| Formula | Space group | Functional | Volume per atom [Å³ per atom] | lab value |
|---|---|---|---|---|
| Sc2O2Se | P63/mmc, no. 194 | r2SCAN | 14.3 | - |
| LuYF6 | P-6, no. 174 | r2SCAN | 13.0 | - |
| zirconium triselenide | P21/m, no. 11 | r²SCAN+D4 | 24.4 | volume 23.74 Å³/atom (diffraction) |
| ThNiSb | F-43m | r2SCAN | 23.3 | - |
| PbThF6 | P-6m2, no. 187 | r2SCAN | 14.2 | - |
| La4N2S3 | Pnnm, no. 58 | r2SCAN | 23.9 | - |
| SmErRh2Ga4 | Amm2, no. 38 | r2SCAN | 18.2 | - |
| K2LiAlCl6 | P-3m1, no. 164 | r²SCAN+rVV10 | 23.5 | - |
| 1T-zirconium disulphide | - | r²SCAN+rVV10 | 22.8 | - |
| ordered Ba0.5Sr0.5Si | Pmmn, no. 59 | PBE | 29.6 | - |
| Y5Pd2Tl | P4/mmm, no. 123 | r2SCAN | 25.8 | - |
| SrMgH4 | Cmc21, no. 36 | rev-vdW-DF2 | 12.3 | - |
| Si3BC3P | P3m1, no. 156 | r2SCAN | 10.8 | - |
| gallium antimonate | Cmmm, no. 65 | optB86b-vdW | 11.1 | - |
| ZnS2 | P212121 | r2SCAN | 21.9 | - |
| ordered Cs0.5Li0.5LuO2 | R3m, no. 160 | r2SCAN | 15.1 | - |
| W5Zn2C4 | R3m | r2SCAN | 11.8 | - |
| lanthanum hydride oxide | Pnma, no. 62 | vdW-DF-cx | 14.4 | - |
| Ba2BiScO6 | Fm-3m | r2SCAN | 14.7 | - |
| ordered Cs0.5Li1.5O | P63/mmc, no. 194 | r2SCAN | 14.6 | - |
| SrThOS2 | P4/nmm, no. 129 | r²SCAN+rVV10 | 21.4 | - |
| Ba2P7Cl | P21/m, no. 11 | r²SCAN+rVV10 | 25.2 | volume 25.27 Å³/atom (diffraction) |
| CsPt2Si | R-3m, no. 166 | PBE | 26.4 | - |
| ReAl2 | I4/mmm, no. 139 | r2SCAN | 14.4 | - |